DFT results

Calculations on BaHgNa2P2 in Pmc2_1 with r²SCAN+rVV10 yield a bulk modulus K of 36 GPa.
With r²SCAN+rVV10, we obtain for Ge2KNi2 in I4/mmm a V/N of 19.6 Å^3/atom.
With r²SCAN+U, we obtain for CrNaO4Ti in P1 a density of 3.66 g/cm³.
With DD-RSH-CAM with spin-orbit coupling, we obtain for K3As7 in P-1 a computed energy band gap of 2.53 eV.
Calculations on Fe3O6V in R-3 with PBE+U yield a computed smallest direct gap of 1.05 eV.
Calculations on AuGeSr in Imm2 with GGA-PBE yield a V/N of 24.0 Å^3/atom.
With r2SCAN meta-GGA, we obtain for PbY in P4/mmm a computed energy band gap of 0.00 eV.
With r²SCAN+D4, we obtain for C3ClN in P2_1/m a V/N of 17.5 Å^3/atom.
With r2SCAN meta-GGA, we obtain for PTaTc in Pnma a density of 11.97 g/cm³, a decomposition energy ΔEd (compound minus competing phases) of 26 meV per atom, an atomisation energy per atom of 6.59 eV atom⁻¹ and a density of states at the Fermi energy of 0.57 per eV per atom.
With r2SCAN meta-GGA, we obtain for NiRhCuSn in F-43m a computed energy band gap of 0.00 eV.
Calculations on GaO4Ta in I4_1md with r²SCANh yield a V/N of 10.8 Å^3/atom.
Calculations on LiNiO2 in Cc with r2SCAN meta-GGA yield a ΔEf of -1.52 eV atom⁻¹. Experimentally, LiNiO2 (R-3m) has a formation enthalpy of -593.2 kJ/mol (powder, 298 K, high-temperature oxide melt drop solution calorimetry).
Calculations on BrI4Ta in P-1 with r²SCAN+rVV10 yield a ΔEf of -0.62 eV atom⁻¹.
Calculations on Ba8PPd in P-6m2 with r2SCAN meta-GGA yield a V/N of 56.0 Å^3/atom.
With r2SCAN meta-GGA, we obtain for Co2MgSi3Zr2 in Cmcm a maximum local magnetic moment of 0.93 μ_B, a magnetization of 0.00 T, an abs(P(EF)) of 0.0 % and an energy of the lowest non-ferromagnetic order relative to the ferromagnetic state of -17 meV per magnetic atom.
With r2SCAN meta-GGA, we obtain for As7Nb3 in Im-3m a ΔEf of -0.22 eV atom⁻¹.
Calculations on Li3O8V5 in P2/m with r²SCAN+U yield a net magnetic moment μ of 0.12 Bohr magnetons per atom.
Calculations on Fe5O12Y3 in C2 with r²SCAN+U yield a ΔEf of -2.38 eV atom⁻¹. In the lab, Fe5O12Y3 (cubic garnet, Ia-3d) shows a formation enthalpy of -4980 kJ/mol (powder, 298 K, oxide melt drop solution calorimetry).
Calculations on AlS4V2 in I4_1md with r2SCAN meta-GGA yield a maximum local magnetic moment of 1.97 μ_B, a magnetization of 0.00 T and an energy of the lowest non-ferromagnetic order relative to the ferromagnetic state of -47 meV per magnetic atom.
With r2SCAN meta-GGA, we obtain for Os6Re in P6_3/m a density of 22.35 g/cm³, a decomposition energy ΔEd (compound minus competing phases) of 5 meV per atom, an atomisation energy per atom of 8.08 eV atom⁻¹ and a density of states at the Fermi energy of 0.55 per eV per atom.
With r²SCAN+U, we obtain for NaNiMoF6 in P-31c (remark: the magnetic order is undecided) a maximum local magnetic moment of 1.77 μ_B, a magnetization of 0.49 T and an energy of the lowest non-ferromagnetic order relative to the ferromagnetic state of 0.0 meV per magnetic atom.
With r²SCAN+U, we obtain for Co3F15Sc2 in Pmm2 a ΔEf of -2.96 eV atom⁻¹.
Calculations on SrCaPb in P-62m with r2SCAN meta-GGA yield a ΔEf of -0.73 eV atom⁻¹.
With r2SCAN meta-GGA, we obtain for MnAg7O2 in C2/m a net magnetic moment μ of 0.00 Bohr magnetons per atom.
Calculations on Ca4FeO5 in C2/m (element: Fe) with PET-OMat, harmonic (on a structure that the potential relaxed and DFT didn't) yield a minimum optical mode frequency at Γ from a machine-learning force field (MLFF, imaginary modes negative) of -151 cm^-1, a ML-potential frequency of the top Gamma-point phonon excluding the LO shift of 463 cm^-1, a lowest phonon frequency at cell-doubling wavevectors from a machine-learning potential (negative if imaginary) of -175 cm^-1, a wavenumber of the largest imaginary mode from a machine-learned force field (written as negative, 0 if absent) of -175 cm^-1 and a MLIP maximum phonon frequency of 538 cm^-1.
With r²SCAN+U, we obtain for Co2CsF7 in P4/mmm a net magnetic moment μ of 0.00 Bohr magnetons per atom.
With GGA-PBE, we obtain for C4InMn12Zn3 in Im-3m a ΔEf of 0.01 eV atom⁻¹.
Calculations on HgSe4Tl2 in I-4 with r²SCAN+rVV10 yield a bulk modulus K of 31 GPa.
Calculations on Sm2Ta2O7Cl2 in C2/m with r2SCAN meta-GGA yield a density of 7.46 g/cm³ and a decomposition energy ΔEd (compound minus competing phases) of -15 meV per atom.
Calculations on MnFe2O4 in I212121 with r²SCAN+U yield a maximum local magnetic moment of 4.19 μ_B, a magnetization of 0.00 T and an energy of the lowest non-ferromagnetic order relative to the ferromagnetic state of -193 meV per magnetic atom. Measurements on MnFe2O4 (Fd-3m) find a saturation magnetisation of 0.51 T (298 K). Measurements on MnFe2O4 (spinel, Fd-3m) find an ordered moment of 4.6 μB (for Mn, 4.2 K, tetrahedral A site, neutron diffraction).
Calculations on PRhSe in Pca2_1 with r²SCAN+rVV10 yield a density of 7.19 g/cm³, a decomposition energy ΔEd (compound minus competing phases) of -136 meV per atom and an atomisation energy per atom of 4.80 eV atom⁻¹. As measured, PRhSe (pyrite type, P213) has a density of 7.26 g/cm³ (298 K, ordered, X-ray density).
Calculations on B2Li2O5Zn in P1 with r2SCAN meta-GGA yield a density of 3.09 g/cm³, a decomposition energy ΔEd (compound minus competing phases) of 34 meV per atom and an atomisation energy per atom of 5.46 eV atom⁻¹.